PBEsol predicts that ZrPd5 [F-43m, cubic] has a volume of 16 Å³ per atom.
SevenNet-l3i5 (machine-learned potential) gives rock-salt SnSe [Fm-3m, cubic] (biaxially strained by -0.8% in the (001) plane) a volume of 27 Å³ per atom. Measurements on unstrained SnSe (Fm-3m) find a volume of 27.27 Å³/atom (diffraction).
r2SCAN gives Mg4HfTiO8 [P2221] (+0.8% biaxial strain in the (001) plane) a strain energy per atom of 0.852 meV atom⁻¹ and a direction-averaged in-plane stress σip (positive for tension) of 1.726 GPa.
r2SCAN+rVV10 predicts that cubic SrTiO3 [Pm-3m] (+2% uniaxial strain along [110], other dimensions held) (remark: without LO-TO splitting) has a highest optical phonon frequency at Γ of 531 cm^-1. Experiment gives unstrained SrTiO3 (cubic perovskite, Pm-3m) a highest zone-centre phonon of 546 cm⁻¹ (earlier experimental reports).
PBE gives AlPO4 [P21] a calculated direct band gap of 5.496 eV.
LDA gives wurtzite GaN (in the AlN lattice) a softest optical mode frequency at q = 0 (negative if unstable) of 134.0 cm^-1, an average high-frequency dielectric constant of 5.361, a long-wavelength refractive index n∞ averaged over polarisation directions of 2.315 and a double refraction (ne − no) of 0.019. When unstrained GaN (P63mc) is measured, the electronic permittivity is 5.35. When unstrained GaN (hexagonal, P63mc) is measured, the refractive index is 2.4.
PBE predicts that TiNbCu2 [Pmm2, orthorhombic] (at a pressure of 2 GPa) has a volume of 15 Å³ per atom.
PET-OMAD-S+D3(BJ) (machine-learned potential) gives zinc-blende ZnS [F-43m] (+2% biaxial strain in the (111) plane, other dimensions held) (remark: without LO-TO splitting) a highest optical phonon frequency at Γ of 276 cm^-1. Measurements on unstrained ZnS (F-43m) find a highest zone-centre phonon of 276.9 cm⁻¹ (inelastic neutron scattering at room temperature).
PBE gives InGaSc2N4 [P-42m] a softest optical mode frequency at q = 0 (negative if unstable) of 136.6 cm^-1 and an average high-frequency dielectric constant of 6.792.
PBEsol gives κ-Fe3AlC [Pm-3m] (+1.5% uniaxial strain along [001]) a magnetic moment per atom of 0.6 μ_B/atom.
rSCAN predicts that Al2NP [P-6m2, hexagonal] has a calculated bandgap of 0.8 eV.
LDA gives Ge4N4OS [Cm, monoclinic] (under uniaxial strain of +2% in the [010] direction) a unit-cell parameter a of 5.671 Å, a b-axis length of 10.04 Å, a c of 5.061 Å, a calculated density of 4.549 g cm⁻³, an average nearest-neighbor distance of 1.841 Å and a minimum first-shell distance around O of 1.765 Å.
PBEsol predicts that SnGeSi2O8 [Cmm2, orthorhombic] (biaxially strained by -3% in the (001) plane) has an average electron effective mass of 0.33 m0.
PBE predicts that Hf3SnO8 [I-42m] has a mh* (harmonic average over directions) of 1.575 m0.
PET-OMAD-S (machine-learned potential) gives LaScSi [I4/mmm] (on the lattice of LaScGe) a softest optical mode frequency at q = 0 (negative if unstable) of 80.55 cm^-1.
r2SCAN gives Pb4AlRuTa2O12 [I4/mmm, tetragonal] a magnetic moment per atom of 0.1 μ_B/atom.
PBE predicts that Li2PdIn [F-43m, cubic] (under uniaxial strain of -2% in the [111] direction) has a unit-cell parameter a of 6.386 Å, a calculated density of 5.998 g cm⁻³, an average nearest-neighbor distance of 2.708 Å, a minimum first-shell distance around Pd of 2.701 Å, a largest Pd–ligand distance in the first coordination shell of 2.786 Å and an avg. transverse strain εT of 0.478 %.
GW (G₀W₀@PBEsol) gives GaBP2 [P3m1, trigonal] a calculated bandgap of 1.0 eV.
rigid-ion Morse (force field) gives MgZnAl4O8 [Cm] (-0.75% biaxial strain in the (001) plane) a strain energy per atom of 0.640 meV atom⁻¹ and a direction-averaged in-plane stress σip (positive for tension) of -1.442 GPa.
PET-OMat-S (machine-learned potential) predicts that NiCu5Al2 [R-3m, rhombohedral] has a softest optical mode frequency at q = 0 (negative if unstable) of 87.47 cm^-1.
PET-OMat-S (machine-learned potential) gives Ru5Cu2Al7 [P4/mmm] (+1.6% biaxial strain in the (001) plane) a strain energy per atom of 6.234 meV atom⁻¹ and a direction-averaged in-plane stress σip (positive for tension) of 4.609 GPa.
r2SCAN predicts that MgTiSe3 [Cm, monoclinic] has a heat of formation of -1.2 eV atom⁻¹.
MACE-MPA-0 (machine-learned potential) predicts that Mn2GaAl2Ge [P4mm, tetragonal] (biaxially strained by -1.6% in the (001) plane) has a strain energy per atom of 3.971 meV atom⁻¹ and a direction-averaged in-plane stress σip (positive for tension) of -2.763 GPa.
SevenNet-0 (machine-learned potential) gives InGe [F-43m, cubic] a heat of formation of 0.2 eV atom⁻¹.